Within WC, a neutral Ge-on-Sn antisite (site 2 of 2) in SnGe2N4 (Pm) (28-atom cell, from the pure elements) (remark: doubtful: it includes the strain energy of another functional's geometry) is found to have a formation energy of -1.13 eV.
a (10-10)-oriented B4 MgSe surface (slab thickness = 14.6 Å) was studied in HSE06@PBE, where its CBM depth below vacuum equals 3.31 eV.
Pb6Sn4SeS3Te6 (C2, no. 5) was studied in HSE (remark: doubtful: it includes the strain energy of another functional's geometry), where its mixing energy relative to Pb3Sn2Se2Te3 and Pb3Sn2S2Te3 in the Imm2 structure equals 0.459 meV per atom.
Within r²SCAN, a (11-20)-oriented ordered Sc0.25Al0.75N surface (P3m1, no. 156) (slab thickness = 6.4 Å) is found to have a surface energy σ of 1.89 J/m².
Within GGA-PBE, a (110)-oriented NiSi2 surface (Fm-3m, no. 225) (slab thickness = 3.8 Å) is found to have a DOS within ~0.2 eV of EF of 0.311 states/eV per atom.
Mo2WAl (Imm2) was studied in WC (remark: doubtful: it includes the strain energy of another functional's geometry), where its mixing energy relative to Mo3Al and W3Al in the Immm structure equals -10.45 meV per atom.
A 2D sheet of γ-GaSe (3L) was studied in rev-vdW-DF2, where its theoretical energy gap equals 1.08 eV. When GaSe (R3m) is measured, the band gap is 2.3 eV (film, doped, 3 layers, 77 K, Scanning tunnelling spectroscopy).
Within GGA-PBEsol, ordered Zn0.5Cd0.5O (P-4m2, no. 115) is found to have a ρ of 6.268 g/cm^3, a nearest-neighbor distance averaged over all atoms of 2.036 angstrom, an avg. distance from Zn to its 4 NNs of 1.985 angstrom and an avg. distance from Cd to its 4 NNs of 2.189 angstrom.
The (010) surface of MgZn2O3 (Imm2) (9.8 Å film) was studied in GGA-PBE, where its CBM depth below vacuum equals 4.38 eV.
Within HSE06@PBE, a (001)-oriented rutile HfO2 surface (P4_2/mnm, no. 136) (slab thickness = 6.4 Å) is found to have a VBM depth below vacuum of 7.69 eV.
The (110) surface of fcc Ca (Fm-3m) (5.9 Å film) was studied in GGA-PBEsol, where its DOS within ~0.2 eV of EF equals 1.559 states/eV per atom.
A (110)-oriented film of HgTe (with a thickness of about 12 Å) was studied in GGA-PBEsol, where its CBM depth below vacuum equals 4.45 eV.
As substituting for P in LiPF6 (R-3) (1 in 4) was studied in r²SCAN (remark: doubtful: two programs disagree under PBEsol), where its substitutional energy equals 2.95 eV.
ordered Ge0.5Si3.5C (Cm, no. 8) was studied in PET-OMAD-S (machine-learned potential), where its incompressibility equals 116 GPa.
Within GGA-PBE, a Sb atom occupying a Te lattice site in Mg2Hg2Se3Te (P3m1, no. 156) (1/4 substitution) is found to have a lattice constant a of 4.406 angstrom, a c-axis lattice parameter of 14.53 angstrom, an average nearest-neighbor distance at the 4-coordinate dopant site of 2.795 angstrom and a relative variation of the volume per atom of 0.001 %.
Within LDA, a (100)-oriented ZrO2 surface (P4_2/nmc, no. 137) (slab thickness = 7.1 Å) is found to have a nearest-neighbor distance averaged over all atoms of 2.005 angstrom, a slab thickness d between the centres of the outermost atoms of 5.643 angstrom and a closest atom–atom distance of 1.987 angstrom.
a (111)-oriented Al surface (slab thickness = 7.0 Å) was studied in GGA-PBEsol, where its work function Φ equals 3.93 eV. When it is measured, the work function is 4.25 eV (fcc, (111) face).
InAlGaN3 (Cc, no. 9) was studied in SevenNet-0 (machine-learned potential), where its polycrystalline shear modulus in the Voigt-Reuss-Hill approximation equals 82.75 GPa, its Hill-averaged Young's modulus equals 213.0 GPa, its highest Γ-point phonon frequency of the simulation cell equals 670.7 cm⁻¹, its mixing energy relative to InAl2N3 and InGa2N3 in the Cmc21 structure equals -4.163 meV per atom, its ν_VRH equals 0.287 and its Vickers hardness HV from an empirical formula equals 12.49 GPa.
Within PET-MAD-S 1.6 (machine-learned potential), the neutral Co vacancy (12-fold site) in Co2Al5 (P6_3/mmc, no. 194) (supercell of 28 atoms, under aluminum-rich conditions) is found to have a formation energy of 0.77 eV.
a (11-20)-oriented ordered Sc0.5Ga0.5N surface (R-3m, no. 166) (slab thickness = 7.7 Å) was studied in GGA-PBE, where its VBM depth below vacuum equals 3.89 eV.
HfN (P6_3/mmc, no. 194) was studied in vdW-DF2, where its DOS within ~0.2 eV of EF equals 0.267 states/eV per atom.
Ge2HfSi3N8 (Pm, no. 6) was studied in PET-OMAD-S (machine-learned potential), where its formation energy equals -0.86 eV/atom.
The (110) surface of orthorhombic tridymite (SiO2) (C222_1, no. 20) (slab thickness = 4.4 Å) was studied in GGA-PBEsol, where its VBM depth below vacuum equals 8.37 eV. Measurements on SiO2 (amorphous) find an ionisation energy of 9.4 eV.
Within PBE+D3(BJ), a neutral interstitial F atom in Janus SnSSe (27-atom supercell) is found to have a displacement d_max of the most displaced host atom of 1.698 angstrom.
A Zn atom occupying a B lattice site in BN (F-43m, no. 216) (with 12.5% zinc) was studied in PW91, where its theoretical widest band gap in the vicinity of the Fermi level equals 3.639 eV and its theoretical occupied-unoccupied gap equals 0.000 eV. In the lab, undoped BN (β, F-43m) shows a band gap of 6.27 eV (indirect).
Within revPBE+D3(BJ), a neutral Ga antisite on the In site (site 2 of 4) in In4GaAlP6 (P1, no. 1) (36-atom host supercell, chemical potentials taken from the elemental phases) (remark: doubtful: it includes the strain energy of another functional's geometry) is found to have a formation energy of -0.39 eV.
Cs2Pd3Se4 (Fmmm) was studied in r²SCAN, where its lattice constant a equals 6.559 angstrom, its unit cell dimension b equals 11.17 angstrom, its c-axis lattice parameter equals 14.56 angstrom, its ρ equals 5.611 g/cm^3, its nearest-neighbor distance averaged over all atoms equals 2.761 angstrom and its avg. distance from Pd to its 4 NNs equals 2.476 angstrom.
A Sc atom occupying a La lattice site in LaYO3 (P-3m1, no. 164) (1/6 substitution) was studied in GGA-PBE, where its lattice constant a equals 3.776 angstrom, its c-axis lattice parameter equals 12.12 angstrom, its average nearest-neighbor distance at the 7-coordinate dopant site equals 2.517 angstrom and its relative variation of the volume per atom equals -1.300 %.
K8Ag2Au2Bi3Sb (Cm, no. 8) was studied in HSE06@PBE, where its theoretical energy gap equals 1.45 eV.
A sheet of Sn2S3Se (Cm) (1 layer) was studied in r2SCAN+D3(BJ), where its nearest-neighbor distance averaged over all atoms equals 2.592 angstrom, its vertical height h between the lowest and highest atoms equals 3.072 angstrom, its lattice constant a equals 3.701 angstrom and its unit cell dimension b equals 6.399 angstrom.
a (11-20)-oriented MgCd2SeTe2 surface (P3m1, no. 156) (slab thickness = 6.8 Å) was studied in HSE06@PBE, where its VBM depth below vacuum equals 5.96 eV.
Within PBE+D3(BJ), a 2D sheet of ordered InSe0.5S0.5 (R3m, no. 160) (1-layer-thick film) is found to have a cleavage energy of 0.30 J/m².